Formula & Space group & System & Functional & Remark & Result & lab value \\
\hline
Na2NbS6Ta & R3, No. 146 & - & SevenNet-0 (machine-learned potential) & - & cell volume per atom 22.6 Å3/atom & - \\
Sb2ZnZr & R3m, No. 160 & - & PET-OMAD-S (machine-learned potential) & - & B0 45 GPa & - \\
PbSiCSn & P3m1 & - & RPBE & - & E_f 0.69 eV per atom & - \\
LaO6Pb2Ta & Pmm2, No. 25 & - & HSE06 hybrid DFT & - & calculated band gap Eg 2.81 eV & - \\
wurtzite AlSb & P63mc, No. 186 & - & GW (G0W0@PBE) & - & calculated min. direct gap 1.667 eV & AlSb (cubic): smallest direct gap 2.3 eV (4.2 K, at the Γ point) \\
ordered Ta0.5Nb0.5Se4 & P422, No. 89 & - & SCAN & - & DOS near EF (about ±0.2 eV) 0.242 states/eV per atom & - \\
CoFeNiPt & Pmmm, No. 47 & - & DFT (PBE) & doubtful & mean Fermi velocity ⟨vF⟩ 3.517 10⁵ m/s & - \\
AsGaInP & R3m, No. 160 & - & DFT (PBEsol) & without LO-TO splitting & top zone-centre optical mode 339 cm^-1 & - \\
clinoenstatite (MgO3Si) & - & biaxial ε∥ = +0.8%, (010) plane & r2SCAN meta-GGA & - & conduction-band effective mass 0.44 m₀ & - \\
AsBaPSn2 & P4mm, No. 99 & under an applied pressure of 1.5 GPa & DFT-LDA & doubtful & DOS near EF (about ±0.2 eV) 0.409 states/eV per atom & - \\
HfN3TaTi & P3m1, No. 156 & - & DFT (PBE) & doubtful: it includes the strain energy of another functional's geometry & E_f -1.64 eV per atom & - \\
wurtzite HgS & P63mc, No. 186 & - & DFT (PBE) & - & cell volume per atom 27.0 Å3/atom & HgS (F-43m): volume 25.05 Å³/atom (diffraction) \\
ordered Ta0.25Nb0.75P & Pmm2, No. 25 & - & MACE-MPA-0 (machine-learned potential) & without LO-TO splitting & top zone-centre optical mode 294 cm^-1 & - \\
Ta3V8W & R3m & - & LAK & doubtful: it includes the strain energy of another functional's geometry & E_f -0.12 eV per atom & - \\
LiSbTe2 & P-3m1, No. 164 & -2% strain applied along the [0001] axis & vdW-DF-cx & without LO-TO splitting & top zone-centre optical mode 290 cm^-1 & - \\
EuN2Sn & P3m1, No. 156 & - & DFT (PBEsol) & doubtful: the average over energy may be far from the value at the Fermi level itself, and can even change the other way & DOS near EF (about ±0.2 eV) 1.048 states/eV per atom & - \\
ordered Si0.125Ge0.875 & P3m1, No. 156 & - & HSE06 hybrid DFT & - & calculated min. direct gap 0.619 eV & - \\
In2PI & P-6m2 & - & rev-vdW-DF2 & - & direction-averaged hole mass mh (harmonic mean) 4.787 m₀ & - \\
chalcopyrite AgInSe2 & I-42d, No. 122 & biaxial ε∥ = +1%, (001) plane & DFT (PBEsol) & - & lowest zone-center optical phonon frequency (negative if imaginary) 26.10 cm^-1 & - \\
GeMg2O4 & Fd-3m, No. 227 & biaxial ε∥ = -1%, (110) plane & HSE06@PBE & - & calculated band gap Eg 5.18 eV & GeMg2O4 (spinel, Fd-3m): optical gap 5.1 eV (film, spectroscopic ellipsometry) \\
CuSnO2 & P4mm & - & PBE+D3(BJ) & - & E_f -0.79 eV per atom & - \\
Ba3O9Ti2Zr & Pmm2, No. 25 & biaxial ε∥ = +3.6%, (001) plane & HSEsol & - & calculated band gap Eg 3.39 eV & - \\
AgInTe2 & P-4m2 & at 1 GPa & PET-OMat-S (machine-learned potential) & - & cell volume per atom 34.1 Å3/atom & AgInTe2 (I-42d) at ambient pressure: volume 33.02 Å³/atom (diffraction) \\
CdHg2Te8Zn5 & Pm, No. 6 & - & PET-OMat-S (machine-learned potential) & - & cell volume per atom 32.1 Å3/atom & - \\